Calculations on KCu4S3 (P4/mmm, No. 123) (under biaxial strain of +1% in the (001) plane) with HSE03 yield an atomic volume of 17.9 A^3/atom.
With PET-OMat-S (machine-learned potential), we obtain for Co5Al (P-62m, No. 189) (under biaxial strain of -2% in the (0001) plane) an atomic volume of 10.8 A^3/atom.
Calculations on MoSiO2 (P3m1, No. 156) with LDA yield an atomic volume of 11.0 A^3/atom.
Calculations on Ti6Y2N (P-3m1) with CHGNet 0.3.0 (machine-learned potential) yield an atomic volume of 18.3 A^3/atom.
Calculations on Cu2GeSe3 (Cc) with PBEsol yield an atomic volume of 21.2 A^3/atom. Experimentally, Cu2GeSe3 (Cc) has a volume of 21.48 Å³/atom (293 K, diffraction).
With PBEsol, we obtain for Y2AuMg (Fm-3m) (+1% biaxial strain in the (111) plane) an atomic volume of 24.1 A^3/atom.
With PET-OMat-S (machine-learned potential), we obtain for Mg2BeCd2HgTe6 (Pm, No. 6) an atomic volume of 33.2 A^3/atom.
With HSE06, we obtain for CaNiSi2 (P63/mmc) (+1% uniaxial strain along [0001]) an atomic volume of 17.5 A^3/atom.
With vdW-DF2, we obtain for SrGa6 (Pm-3m, No. 221) an atomic volume of 34.3 A^3/atom.
With PBEsol, we obtain for Ti2MnCdC (P4/mmm) an atomic volume of 13.4 A^3/atom.
With HSE06, we obtain for Hf5Mo4 (P-3m1) an atomic volume of 18.9 A^3/atom.
With MACE-MPA-0 (machine-learned potential), we obtain for CsBe4Sb3 (P4/mmm, No. 123) an atomic volume of 23.4 A^3/atom.
With HSE06, we obtain for neptunium (Np) (Im-3m, No. 229) an atomic volume of 16.5 A^3/atom. When Np (Pnma) is measured, the volume is 19.22 Å³/atom (diffraction).
With BLYP, we obtain for SrMg2Hg2 (I4/mmm, No. 139) (under biaxial strain of +2.4% in the (100) plane) an atomic volume of 28.6 A^3/atom.
With rev-vdW-DF2, we obtain for TaSn3S8 (P-3m1, No. 164) an atomic volume of 22.1 A^3/atom.
Calculations on Zr2TiPt4Si4 (Immm) (+1.2% uniaxial strain along [010]) with r2SCAN yield an atomic volume of 16.1 A^3/atom.
Calculations on Au6Sn5 (C2/c, No. 15) (under biaxial strain of -0.75% in the (001) plane) with PBEsol yield an atomic volume of 22.0 A^3/atom.
Calculations on Bi2GeO5 (Cmc21, No. 36) with MACE-MPA-0 (machine-learned potential) yield an atomic volume of 15.2 A^3/atom. As measured, it has a volume of 14.46 Å³/atom (diffraction).
Calculations on Cu3Au-type NbIr3 with HSE06 yield an atomic volume of 14.6 A^3/atom. Experimentally, it has a volume of 14.72 Å³/atom (diffraction).
Calculations on Ru2NiGa2 (I4mm, No. 107) with PBEsol yield an atomic volume of 12.8 A^3/atom.
Calculations on TaNb11 (Immm, No. 71) (under biaxial strain of +0.5% in the (010) plane) with PBEsol yield an atomic volume of 17.5 A^3/atom.
Calculations on CsCuF3 (P4/mbm, No. 127) with r2SCAN yield an atomic volume of 16.3 A^3/atom.
Calculations on CaMgPd2Si2 (P-3m1) with r2SCAN yield an atomic volume of 18.2 A^3/atom.
With PET-OMAD-S (machine-learned potential), we obtain for Ta2Se3 (P21/m, No. 11) (under biaxial strain of -0.75% in the (100) plane) an atomic volume of 19.2 A^3/atom.
Calculations on Ta5Au (C2/m) with PBEsol yield an atomic volume of 17.5 A^3/atom.
With vdW-DF-cx, we obtain for Zr3SSe3Te2 (P3m1) (+1.2% biaxial strain in the (0001) plane) an atomic volume of 26.1 A^3/atom.
Calculations on KVSe2O8 (C2/m, No. 12) with SevenNet-l3i5 (machine-learned potential) yield an atomic volume of 16.1 A^3/atom.
With PET-OMat-S (machine-learned potential), we obtain for Rh4Ir6NiRu (P-1, No. 2) an atomic volume of 14.0 A^3/atom.
With OFR2, we obtain for TaMo2Si2C5 (P3m1, No. 156) an atomic volume of 12.0 A^3/atom.
Calculations on Sc3YN2 (P63/mmc) (at 2 GPa) with PET-OMat-S (machine-learned potential) yield an atomic volume of 16.6 A^3/atom.
With PBEsol, we obtain for Ta2FeIr2NiZn2 (P-4m2, No. 115) an atomic volume of 13.8 A^3/atom.
Calculations on NbPt4Se10 (C2/m, No. 12) with r2SCAN+rVV10 yield an atomic volume of 22.2 A^3/atom.